r2SCAN predicts that a (111)-cut slab of Ni₃Fe (about 8 Å thick, with Pd for the outermost Ni) has a net magnetic moment μ of 1.18 μB per atom.

PBE0@PBE predicts that a (112̄0)-oriented surface of LiAgCl₂ in R3̄m (7.4 Å film) has an E_vac − E_CBM of 2.55 eV.

PBE+rVV10L predicts that a sheet of YCI in C2/m (1 layer) has a calculated bandgap energy of 0.00 eV. As measured, bulk YCI (C2/m) has a band gap of 0 eV (a metal, no gap).

PET-OMat-S (machine-learned potential) predicts that NaSc3HgSb4 in P-43m has a formation energy from the elements of -0.29 eV/atom.

PBEsol predicts that arsenic on the phosphorus site in GaP in R3̄m (under +0.75% of biaxial strain in the (0001) plane, 1 in 14) has a substitution energy of 0.25 eV.

SCAN gives chlorine on the oxygen site in calcite-type NaNO₃ (16.7% Cl) (remark: doubtful) a net magnetic moment of the simulation cell (spin only) of 0.429 μB and a largest local magnetic moment (spin contribution) of 0.115 μB.

PBEsol predicts that a (112̄0)-oriented surface of FeSb in P6₃/mmc (6.0 Å film) has a net magnetic moment μ of 1.06 μB per atom.

PBE gives the (0001) surface of Pt2Si3 in P63/mmc (18.0 Å film) (remark: doubtful: it includes the strain energy of another functional's geometry) a surface energy of 1.12 J/m^2.

LDA gives a (101̄0)-oriented surface of AgNiSn₂ in P3̄m1 (3.6 Å film) a surface energy of 1.19 J/m^2.

PBEsol predicts that a (010)-oriented surface of ordered Hf₀.₅Zr₀.₅O₂ in Pmmn (5.4 Å film) has an E_vac − E_CBM of 2.33 eV.

PET-OMAD-S+D3(BJ) (machine-learned potential) predicts that MgCd₂ZnS₄ in Cm has a K0 of 66 GPa.

PBEsol predicts that vanadium on the titanium site in Ta₃TiC₄ in P4/mmm (1 in 4) has a substitution energy of 1.32 eV.

r2SCAN+D3(BJ) gives an isolated sheet of ordered In₀.₅Ga₀.₅S in R3m (3 layers) a calculated bandgap energy of 1.52 eV.

r2SCAN gives aluminum on the cadmium site (next to 6 S) in ordered CdS₀.₇₅Te₀.₂₅ in R3̄m (1 in 16) a near-Fermi-level density of states (DOS, window half-width ≈ 0.4 eV) of 0.095 states/eV per atom.

PBE gives a neutral vacancy on the silicon sublattice in ZrTaSi₂ in R3̄m (28-atom cell, from the pure elements) an E_f of 1.54 eV.

PBEsol predicts that Mo2WFe3Ge2 in Pmm2 has a net magnetic moment μ of 0.75 μB per atom.

PBE gives a (010)-oriented surface of PdNiSi₂ in P2₁/m (5.1 Å film) an average nearest-neighbor distance of 2.292 Å, a slab thickness d between the centres of the outermost atoms of 3.367 Å and a shortest nearest-neighbor distance of 2.230 Å.

MS2 gives Ga4PAs3 in Cm a calculated bandgap energy of 0.94 eV. Measurements on Ga4PAs3 (alloy, F-43m) find a band gap of 1.72 eV (film, photoluminescence).

PBE gives the (11-20) surface of wurtzite CdSe in P63mc (6.4 Å film) an IP of 5.83 eV. In the lab, CdSe (P63mc) shows an ionisation energy of 6.6 eV (photoemission threshold).

rSCAN predicts that an isolated sheet of MoSeTe (remark: doubtful) has an E_vac − E_CBM of 4.28 eV.

rev-vdW-DF2 gives an isolated sheet of Ge₂BiSb₃Te₈ in Pm (1 layer) (remark: doubtful) an E_vac − E_CBM of 4.41 eV.

PBEsol gives a (112̄0)-oriented surface of wurtzite CuCl in P6₃mc (3.7 Å film) an average nearest-neighbor distance of 2.203 Å, a slab thickness d between the centres of the outermost atoms of 2.166 Å and a shortest nearest-neighbor distance of 2.203 Å.

PBE predicts that MoB₂ in P6₃/mmc has a near-Fermi-level density of states (DOS, window half-width ≈ 0.2 eV) of 0.209 states/eV per atom.

PBEsol predicts that lead on the indium site (site 1 of 5) in ordered InAs₀.₈Sb₀.₂ in Cm (20% Pb) has an a-axis lattice constant of 14.79 Å, a b-axis length of 4.416 Å, a length of lattice vector c of 10.87 Å, a mean dopant-site bond length (CN = 4) of 2.801 Å and an atomic volume change ΔΩ/Ω0 of 4.652 %.

LDA predicts that an isolated sheet of TaSnS₂Se₂ in P2/m (1 layer) has a work function of 5.59 eV.

PET-MAD-S 1.6 (machine-learned potential) gives B4N3P in P3m1 (remark: without LO-TO splitting) an ω_max(Γ) of 1156 cm^-1.

MACE-MPA-0 (machine-learned potential) gives Ru in Im3̄m an elastic stiffness constant C11 of 16.38 GPa, an elastic stiffness constant C12 of 347.1 GPa and an elastic stiffness constant C44 of 150.7 GPa.

PBE+D3(BJ) gives Te substituting for Cl (site 4 of 4) in HfZrCl8 in P1 (1 in 24) an a-axis lattice constant of 6.250 Å, a b-axis length of 6.430 Å, a length of lattice vector c of 7.358 Å, a mean dopant-site bond length (CN = 2) of 2.928 Å and an atomic volume change ΔΩ/Ω0 of 1.866 %.

r2SCAN gives the (110) surface of rock-salt SnSe in Fm-3m (10.5 Å film) an average nearest-neighbor distance of 2.876 Å, a slab thickness d between the centres of the outermost atoms of 8.275 Å and a shortest nearest-neighbor distance of 2.838 Å.

PBEsol predicts that a neutral vacancy on the platinum sublattice in PtCu₄ in Immm (35-atom cell) has a near-Fermi-level density of states (DOS, window half-width ≈ 0.4 eV) of 0.368 states/eV per atom.

r2SCAN+SOC predicts that a (0001)-oriented surface of D019 Mg₃Sn (5.2 Å film) has a work function of 3.86 eV.

PBEsol gives a (001)-oriented surface of C54-TiSi₂ (4.3 Å film) a near-Fermi-level density of states (DOS, window half-width ≈ 0.2 eV) of 0.768 states/eV per atom.